Calculated properties

Crystal  Space group  System  Functional  Remark  Result  expt.
B1 aluminium nitride  -  under biaxial strain of +1% in the (001) plane  PET-OMat-S (machine-learned potential)  -  mean atomic volume 9 A^3/atom  unstrained AlN (P63mc): volume = 10.43 Å³/atom (diffraction)
Pb₂ZnS₃  C2/m, monoclinic  -  r2SCANh  -  calculated direct band gap 2.074 eV  -
AsP  P-3m1  at 2 GPa  rVV10  -  mean atomic volume 22 A^3/atom  -
TeSe₂  C2, monoclinic  uniaxially strained by -3% along [010], zero transverse strain  rVV10  doubtful: it relaxed to a cell whose proportions differ from the given one's by over 8%; without LO-TO splitting  top zone-centre optical mode 166 cm-1  -